Calculated properties

compound & symmetry & case & method & remark & result & expt. \\
\hline
Au₈Mg & No. 139 & fixed MgPt₈ cell & DFT (r2SCAN) & - & theoretical band gap 0.00 eV & - \\
RuIrAg3Al5 & Cm & - & DFT (r2SCAN) & - & density 7.460 g/cm³; mean distance to the nearest neighbour 2.569 Å; lattice constant a 12.77 Å; lattice constant b 4.189 Å; lattice constant c 7.420 Å; β of the conventional cell 122.5 ° & - \\
CH₆N₄O₄ & No. 14 & P = 6 GPa & PET-MAD-S 1.6+D3(BJ) (machine-learned potential) & - & volume 7.2 Å³ per atom & CH6N4O4 (P21/c) at ambient pressure: volume = 9.09 Å³/atom (296 K, diffraction) \\
InLuSr₂Te₄ & No. 74 & ordered, space group C2/m, 46% unlike pairs & DFT (PBEsol) & - & energy relative to the P2/m order with 46% unlike pairs 4.543 meV/atom & - \\
orthorhombic TiCdO₃ & No. 62 & under uniaxial strain of +1.6% in the [001] direction & EV93 & - & onset of strong absorption (10 per μm) 2.701 eV; reflectance at 589 nm 24.20 %; refractive index at 589 nm 2.936; extinction coefficient at 589 nm 0.000; refractive index at 193 nm 1.867; extinction coefficient at 193 nm 1.280 & - \\
Cr2NbVO8 & Pmmm & - & PET-OMat-S (machine-learned potential) & - & lowest optical phonon at the zone centre (negative if imaginary) -195.3 cm⁻¹ & - \\
Zr2B3 & Cmcm & - & vdW-DF3-opt1 & doubtful: it includes the strain energy of another functional's geometry & formation energy -0.92 eV per atom & - \\
Au₂Ta & No. 71 & - & PET-OMat-S (machine-learned potential) & - & lowest optical phonon at the zone centre (negative if imaginary) 83.00 cm⁻¹ & - \\
CuO & No. 64 & - & r2SCAN+rVV10 & - & longest distance from O to its first shell of neighbours 1.965 Å & - \\
AuTi₄AsC₂ & No. 187 & - & MS1 & - & formation energy -0.83 eV per atom & - \\
BePbN2 & I-42d & - & DFT (PBEsol) & - & volume 11.8 Å³ per atom & - \\
ordered LiSn₁.₅Ge₀.₅Te₃ & No. 12 & - & SOGGA & doubtful: it includes the strain energy of another functional's geometry & formation energy -0.39 eV per atom & - \\
C₄₆H₅₄Si₂ & No. 2 & P = 2 GPa & HSE06+D3(BJ) & - & mean electron effective mass 2.52 electron masses & - \\
Cu₂GeSe₃ & No. 36 & -1% equibiaxial strain in (010) & hybrid DFT (HSE06) & - & theoretical band gap 0.98 eV & unstrained Cu2GeSe3 (monoclinic): band gap = 0.78 eV \\
Al₄La₃Ge₂ & No. 12 & - & DFT (LDA) & - & theoretical band gap 0.00 eV & - \\
GaZn₂Y₃ & No. 164 & - & HSEsol & without LO-TO splitting & highest zone-center phonon frequency 176 cm⁻¹ & - \\
MoFe₃ & No. 223 & fixed CrFe₃ cell & DFT (r2SCAN) & doubtful & mean distance to the nearest neighbour 2.367 Å; mean distance from the Mo site to its 12 nearest neighbours 2.571 Å & - \\
CuRh₅Mn₂ & No. 139 & P = 8 GPa & DFT (PBEsol) & not the ground state & change in volume -3.235 % & - \\
In₂Sr₃O₆ & No. 139 & - & r2SCAN+rVV10 & doubtful: it includes the strain energy of another functional's geometry & formation energy -2.51 eV per atom & - \\
FeSbTe & P21/c & +2.25% uniaxial strain along [100] & HLE17 & - & theoretical band gap 0.26 eV & - \\
OsPbF₆ & No. 148 & - & SevenNet-l3i5 (machine-learned potential) & - & formation energy -1.98 eV per atom & - \\
CrScNa₂Se₄ & No. 10 & 120° spiral magnetic order & DFT (PBEsol) & - & net magnetic moment 0.00 μB per atom & - \\
Ti₄Sn₃SrO₁₂ & No. 38 & - & B1WC & - & theoretical smallest direct gap 2.373 eV & - \\
ordered Mo₀.₅W₀.₅N & No. 187 & P = 5 GPa & PET-OMat-S (machine-learned potential) & - & volume 10.1 Å³ per atom & - \\